{"compound": "HfTa2ZrSi4", "space_group": "Pmm2", "method": "DFT (PBE)", "volume per atom [Å³ per atom]": 17.1}
{"compound": "rhombohedral In2O3", "system": "+3% uniaxial strain along [0001], other dimensions held", "method": "DFT (PBEsol)", "remark": "doubtful", "direction-averaged hole mass m_h (harmonic mean) [mₑ]": 1.569, "elastic strain energy [meV/atom]": 7.048}
{"compound": "Fe2C", "space_group": "Pnnm", "system": "+1.5% biaxial strain in the (100) plane", "expt.": "unstrained Fe2C (ε): saturation moment per atom 1.15 μB", "method": "BLYP", "magnetic moment [μB/atom]": 1.03}
{"compound": "Al3BN4", "space_group": "Pm", "method": "HSE06@PBE", "computed band-gap energy [eV]": 5.52}
{"compound": "InGaAl2N4", "space_group": "P3m1", "method": "DFT (PBE)", "volume per atom [Å³ per atom]": 12.2}
{"compound": "La5Sb3", "space_group": "P63/mcm", "method": "PET-MAD-S 1.6 (machine-learned potential)", "remark": "without LO-TO splitting", "maximum zone-center phonon frequency (no LO-TO splitting) [cm^-1]": 131}
{"compound": "Mg3Cu2P2S", "space_group": "P4/mmm", "method": "r2SCAN meta-GGA", "density [g/cc]": 3.847, "mean nearest-neighbor separation [Å]": 2.514, "lattice parameter a [Å]": 3.745, "lattice constant c [Å]": 9.051, "average Cu-site bond length (12 nearest neighbors) [Å]": 2.652}
{"compound": "Mo3Ru3Al5", "space_group": "Cm", "method": "DFT (PBE)", "remark": "doubtful: it includes the strain energy of another functional's geometry", "enthalpy of formation [eV/atom]": -0.19}
{"compound": "Nb2W2Se7Te", "space_group": "Cm", "method": "PBE+D3(BJ)", "shortest Te–X distance (X in the first shell) [Å]": 2.726, "longest Te–neighbour distance in the first coordination sphere [Å]": 2.774}
{"compound": "β-Ti", "method": "GFN1-xTB (tight binding)", "remark": "doubtful: the cell is unstable against strain in DFT", "C11 [GPa]": 108.1, "C12 [GPa]": 151.4, "C44 [GPa]": 93.56}
{"compound": "Cs2Li2SiO4", "space_group": "P-1", "method": "DFT (PBE)", "volume per atom [Å³ per atom]": 16.6}
{"compound": "HfMoN2", "space_group": "P-3m1", "method": "PET-OMat-S (machine-learned potential)", "volume per atom [Å³ per atom]": 11.0}
{"compound": "MoS2", "system": "free-standing 2D crystal, -1.2% biaxial strain in its plane", "method": "DFT-LDA", "VBM depth below vacuum [eV]": 5.97}
{"compound": "PbSi11", "space_group": "Cm", "method": "PET-MAD-S 1.6 (machine-learned potential)", "enthalpy of formation [eV/atom]": 0.12}
{"compound": "pyrochlore La2Ti2O7", "space_group": "Fd-3m", "expt.": "La2Ti2O7 (P21): optical gap 4.0 eV", "method": "PW91", "computed band-gap energy [eV]": 2.89}
{"compound": "WMoO6", "space_group": "Pm", "system": "-1.5% biaxial strain in the (001) plane", "method": "rVV10", "remark": "doubtful", "direction-averaged hole mass m_h (harmonic mean) [mₑ]": 1.745, "elastic strain energy [meV/atom]": 5.293}
{"compound": "Al3NPAs", "space_group": "P3m1", "system": "-2.4% biaxial strain in the (0001) plane", "method": "DFT (PBE)", "volume per atom [Å³ per atom]": 17.4}
{"compound": "Ba2CaTi3O9", "space_group": "P-3m1", "method": "r2SCAN meta-GGA", "volume per atom [Å³ per atom]": 12.3}
{"compound": "Ba2BiTaO6", "space_group": "Amm2", "system": "on the lattice of Pb2BiTaO6", "expt.": "Ba2BiTaO6 (R-3): band gap 3.2 eV (film, 40 nm, optical absorption)", "method": "HSE06@PBE", "computed band-gap energy [eV]": 1.61}
{"compound": "V2WTiO8", "space_group": "Pm", "method": "HSE06 hybrid DFT", "computed band-gap energy [eV]": 0.00}
{"compound": "CdHgZnTe3", "space_group": "P3m1", "system": "+1.6% uniaxial strain along [11-20], other dimensions held", "method": "DFT (PBE)", "remark": "doubtful: the gap is so narrow that the bands may be crossed or inverted", "computed minimum direct band gap [eV]": 0.054}
{"compound": "GaB2N2P", "space_group": "P3m1", "system": "at 5 GPa", "method": "DFT-LDA", "lowest zone-center optical phonon frequency (negative if imaginary) [cm^-1]": 149.4}
{"compound": "LaFeO3", "space_group": "Pm-3m", "expt.": "LaFeO3 (orthorhombic perovskite, Pbnm, Pnma): density 6.705 g/cm³ (powder, XRD Rietveld refinement)", "method": "DFT (PBEsol)", "lattice parameter a [Å]": 3.807, "density [g/cc]": 7.303, "mean nearest-neighbor separation [Å]": 2.061, "shortest Fe–X distance (X in the first shell) [Å]": 1.904, "longest Fe–neighbour distance in the first coordination sphere [Å]": 1.904}
{"compound": "YAlS3", "space_group": "Pm-3m", "system": "at 2.5 GPa", "method": "DFT (PBEsol)", "density of states within about 0.2 eV of the Fermi energy [states/eV per atom]": 0.118}
{"compound": "AsAl3B2N6", "space_group": "P3m1", "method": "rev-vdW-DF2", "lattice parameter a [Å]": 2.920, "lattice constant c [Å]": 15.46, "density [g/cc]": 3.804, "mean nearest-neighbor separation [Å]": 1.738}
{"compound": "Ru2CoAgAl4", "space_group": "R-3m", "method": "SevenNet-0 (machine-learned potential)", "C44 [GPa]": 48.91, "Voigt-Reuss-Hill Poisson ratio ν_VRH": 0.366, "longitudinal acoustic velocity (polycrystalline average) [km/s]": 5.645, "transverse sound velocity v_t of the polycrystalline aggregate [km/s]": 2.598, "Debye temperature from elastic constants [K]": 364.2}
{"compound": "La2PtSnO6", "space_group": "R-3", "method": "r2SCAN+rVV10", "remark": "doubtful: it includes the strain energy of another functional's geometry", "enthalpy of formation [eV/atom]": -2.40}
{"compound": "WVSe4", "space_group": "P-6m2", "system": "-0.75% uniaxial strain along [1-100]", "method": "PBE+D3(BJ)", "lattice parameter a [Å]": 3.268, "lattice constant c [Å]": 12.56, "density [g/cc]": 7.832, "mean nearest-neighbor separation [Å]": 2.502, "shortest Se–X distance (X in the first shell) [Å]": 2.473, "longest Se–neighbour distance in the first coordination sphere [Å]": 2.536}
{"compound": "GaNbO4", "space_group": "P-4m2", "method": "r2SCAN meta-GGA", "remark": "doubtful", "direction-averaged hole mass m_h (harmonic mean) [mₑ]": 1.095}
{"compound": "Na2SrGeS4", "space_group": "I-42m", "system": "+1.5% uniaxial strain along [001]", "expt.": "unstrained Na2SrGeS4 (R3c): volume 23.15 Å³/atom (296 K, diffraction)", "method": "DFT (PBEsol)", "volume per atom [Å³ per atom]": 23.8}
{"compound": "ZnSiN2", "space_group": "P-6m2", "method": "PBE+D3(BJ)", "volume per atom [Å³ per atom]": 11.6}
{"compound": "Li2TiWO6", "space_group": "R3", "system": "+2.4% uniaxial strain along [0001]", "method": "DFT (PBE)", "lattice parameter a [Å]": 5.084, "lattice constant c [Å]": 14.04, "density [g/cc]": 5.415, "mean nearest-neighbor separation [Å]": 1.888, "shortest O–X distance (X in the first shell) [Å]": 1.838, "longest O–neighbour distance in the first coordination sphere [Å]": 2.268}